Computed values

| Compound | Symmetry | Case | measured | Method | Remark | Result |
|---|---|---|---|---|---|---|
| SnS | P-1 | at 300 K | - | r2SCAN+rVV10 | - | median speed (heat carriers along the worst direction) 1.2 km/s; median lifetime (heat carriers along the worst direction) 12 ps |
| Sr6TeSe3S2 | C2/m | for T = 300 K | - | r2SCAN+rVV10 | - | lattice thermal conductivity within one 100 nm grain (a) 2.7 W/(m K); lattice thermal conductivity within one 100 nm grain (b) 3.6 W/(m K); lattice thermal conductivity within one 100 nm grain (c) 3.2 W/(m K) |
| rubidium scandium fluoride RbSc3F10 | Pmma | p-type carriers | - | HSE06 + spin-orbit coupling | - | Seebeck coefficient at 300 K (doping 1e+18 per cm³) 767 μV/K; Seebeck coefficient at 300 K (doping 1e+19 per cm³) 569 μV/K; Seebeck coefficient at 300 K (doping 1e+20 per cm³) 370 μV/K; Seebeck coefficient at 300 K (doping 1e+21 per cm³) 168 μV/K |
| ScCr6Ge6 | Amm2 | - | - | DFT (r2SCAN) | - | compliances at 0 K (S11) 4.10 1/TPa; compliances at 0 K (S22) 6.58 1/TPa; compliances at 0 K (S33) 6.04 1/TPa; compliances at 0 K (S12) -0.87 1/TPa; compliances at 0 K (S13) -0.97 1/TPa; compliances at 0 K (S23) -0.47 1/TPa |
| AgIn2PSe2 | I-4m2 | for T = 300 K | - | r2SCAN+rVV10 | - | lattice thermal conductivity (a) 1.6 W/(m K); lattice thermal conductivity (b) 1.6 W/(m K); lattice thermal conductivity (c) 0.56 W/(m K) |
| neodymium iridium silicide NdIrSi3 | I4mm | p-type carriers | - | hybrid DFT (HSE06) | - | Seebeck coefficient at 300 K (doping 1e+18 per cm³) 4 μV/K; Seebeck coefficient at 300 K (doping 1e+19 per cm³) 4 μV/K; Seebeck coefficient at 300 K (doping 1e+20 per cm³) 4 μV/K; Seebeck coefficient at 300 K (doping 1e+21 per cm³) 3 μV/K |
| potassium copper selenide KCu3Se2 | C2/m | - | - | r2SCAN + spin-orbit coupling | The undoped crystal's own electrons and holes change the coefficient by 10 μV/K or more up to 10¹⁹ per cm³ at 600 K and up to 10²⁰ at 900 K, and the second set's often at heavier doping and lower temperature too. Those values, of which some even have their sign reversed, hang on the gap, and on giving electrons and holes the same relaxation time. r2SCAN usually makes a gap too narrow. HSE06 gives these bands a gap of 1.02 eV | undoped Seebeck coefficient with scattering by density of states (300 K) -605 μV/K; undoped Seebeck coefficient with scattering by density of states (600 K) -299 μV/K; undoped Seebeck coefficient with scattering by density of states (900 K) -204 μV/K |
| strontium magnesium nickel hydride SrMgNiH4 | P213 | - | - | DFT (r2SCAN) | - | strongest infrared line 1503 cm-1; strongest infrared line's intensity 1604 km/mol; total infrared intensity 5389 km/mol; highest polar longitudinal frequency 1603 cm-1 |
| strontium magnesium antimonide Sr2MgSb2 | Cmc21 | - | - | r2SCAN + spin-orbit coupling | The undoped crystal's own electrons and holes change the coefficient by 10 μV/K or more up to 10¹⁸ per cm³ at 900 K, and the second set's often at heavier doping and lower temperature too. Those values hang on the gap, and on giving electrons and holes the same relaxation time. r2SCAN usually makes a gap too narrow. HSE06 gives these bands a gap of 1.17 eV | undoped Seebeck coefficient (600 K) -308 μV/K; undoped Seebeck coefficient (900 K) -236 μV/K |
| Al7BN8 | Cm | - | - | DFT (r2SCAN) | - | rms displacement along one axis (B, 0 K) 5.5 pm; rms displacement along one axis (B, 300 K) 6.4 pm; rms displacement along one axis (N, 0 K) 4.7 pm; rms displacement along one axis (N, 300 K) 5.7 pm; rms displacement along one axis (Al, 0 K) 4.1 pm; rms displacement along one axis (Al, 300 K) 5.4 pm |
| intermetallic HfAuIn | F-43m | - | - | HSE06 + spin-orbit coupling | - | undoped conductivity over relaxation time (300 K) 0.00022 ×10¹⁸ per Ω m s; undoped conductivity over relaxation time (600 K) 0.080 ×10¹⁸ per Ω m s; undoped conductivity over relaxation time (900 K) 0.72 ×10¹⁸ per Ω m s |
| FeOCl | Pmmn | - | volume = 16.47 Å³/atom (diffraction) | r2SCAN+U+rVV10 | - | volume 16.4 Å³ per atom |
| silver tantalum tungsten oxide AgTaWO6 | R3 | for T = 600 K | - | DFT (r2SCAN) | - | frequency below which heat is carried (50%) 107 cm-1; frequency below which heat is carried (90%) 350 cm-1 |
| SrB4O6F2 | P-1 | - | - | DFT (r2SCAN) | - | energy above hull 4 meV/atom; cohesive energy 6.45 eV/atom; density 2.77 g/cm³ |
| Hg3SiS2F6 | P-3m1 | p-type carriers | - | r2SCAN + spin-orbit coupling | - | Seebeck coefficient at 600 K (doping 1e+18 per cm³) 819 μV/K; Seebeck coefficient at 600 K (doping 1e+19 per cm³) 620 μV/K; Seebeck coefficient at 600 K (doping 1e+20 per cm³) 422 μV/K; Seebeck coefficient at 600 K (doping 1e+21 per cm³) 227 μV/K |
| NiCr3S6 | R-3 | at 300 K | - | DFT (r2SCAN) | - | frequency below which heat is carried (50%) 69 cm-1; frequency below which heat is carried (90%) 138 cm-1 |